defect chalcopyrite Al2CdSe4 by an optimally tuned hybrid with spin-orbit coupling → calculated band gap 3.63 eV; vs observed: band gap 3.07 eV (single crystal, 85 K, transmittance and reflectance)
triclinic Cr3Y2O12 in P1 by r2SCAN+U → V/N 18.2 Å³/atom